Gd3Ga5O12 (Ia-3d); optB88-vdW; spin moment of Gd 6.83 μB
C14 GdRu2; vdW-DF3-opt2; spin moment of Gd 6.97 μB; spin moment of Ru 0.13 μB
CsCl-type GdRh; HSE06+D3; spin moment of Gd 7.10 μB; spin moment of Rh 0.41 μB
Gd5Si3 (P63/mcm); vdW-DF-cx; spin moment of Gd 7.12 μB
bixbyite Gd2O3; rev-vdW-DF2; spin moment of Gd 6.79 μB
GdMnO3 (Pnma); r²SCAN0; spin moment of Gd 6.90 μB; spin moment of Mn 3.34 μB
Gd(NO3)(OH)2 (P21); PBEsol; spin moment of Gd 6.83 μB
Ba3Gd2P4S16 (Pbcn); RPBE; spin moment of Gd 6.90 μB
GdPd (Cmcm); r²SCANh; spin moment of Gd 7.18 μB
GdAl2 (Fd-3m); revPBE; spin moment of Gd 7.18 μB
GdN (Fm-3m); AM05; spin moment of Gd 6.85 μB; vs measured: GdN (Fm-3m): ordered moment = 7 μB (film, 79.4 nm, for Gd, SQUID saturation magnetisation)
CsGdCdSe3 (Cmcm); PBE; spin moment of Gd 6.89 μB
GdNi (Cmcm); PBE+D3; spin moment of Gd 6.97 μB; spin moment of Ni 0.03 μB; vs measured: ordered moment = 0.12 μB (for Ni, roughly, spin and orbital parts together, opposite to the Gd moments, at 25 K, by x-ray magnetic circular dichroism, on a polycrystal)
Gd4GaSbS9 (Aea2); HSE06; spin moment of Gd 6.99 μB
Gd2CuO4 (I4/mmm); PBE+D3; spin moment of Gd 6.78 μB; spin moment of Cu 0.00 μB
C15 GdIr2; rev-vdW-DF2; spin moment of Gd 6.97 μB